DFT results

When GeSi$_{7}$ [P-43m] is calculated with GFN1-xTB (tight binding), the atomic volume is 22.3 A^3/atom. When Ag$_{3}$Sb [Pmmn] ((010)-plane biaxial strain: +1%) is calculated with PET-MAD-S 1.6 (machine-learned potential), the atomic volume is 19.5 A^3/atom. Measurements on unstrained Ag3Sb (Pmmn) find a volume of 19.03 Å³/atom (diffraction). We ran PBEsol on ZnHg$_{2}$STe$_{2}$ [P3m1] (in the CdHg$_{2}$STe$_{2}$ lattice) and found that its computed energy band gap is 0.00 eV. We ran PBE on SrFe2ZrO6 [R32] and found that its largest atomic spin magnetic moment is 3.711 μB. When NbReS$_{2}$Se$_{2}$ [P3m1] is calculated with r2SCAN, the density of electronic states g(E) within roughly 0.2 eV on either side of the Fermi level is 0.693 states/eV per atom. When IrAuRuAl [Pmmm] (at 9 GPa) is calculated with SCAN, the computed energy band gap is 0.00 eV. When GeO (germanous oxide) [Cmc2$_{1}$] (under 4 GPa pressure) is calculated with LDA, the atomic volume is 12.7 A^3/atom. We ran LDA on ZrHf$_{2}$TiS$_{8}$ [C222] (+3% strain along [001], no Poisson relaxation) and found that its computed energy band gap is 0.00 eV. We ran PBE on ScInGe$_{2}$Al$_{2}$O$_{8}$ [Pm] (under 3 GPa pressure) and found that its atomic volume is 11.8 A^3/atom. We ran SevenNet-0 (machine-learned potential) on MgPbGe2N4 [Cm] and found that its lowest zone-centre optic mode frequency (negative when imaginary) is -89.20 cm^-1. When W3MoCrN5 [P3m1] (+0.5% uniaxial strain along [0001]) is calculated with PBEsol, the lattice parameter a is 2.819 Å, the c lattice constant is 14.09 Å, the ρ is 13.18 g cm⁻³, the ⟨d$_{NN}$⟩ is 2.136 Å, the minimum distance from W to its nearest neighbors is 2.133 Å and the first-shell W bond distance (max.) is 2.203 Å. We ran PBEsol on Li$_{2}$CdPb [Fm-3m] and found that its lattice parameter a is 6.735 Å, its ρ is 7.250 g cm⁻³ and its ⟨d$_{NN}$⟩ is 2.917 Å. Experimentally, it has a = 6.69 Å (diffraction).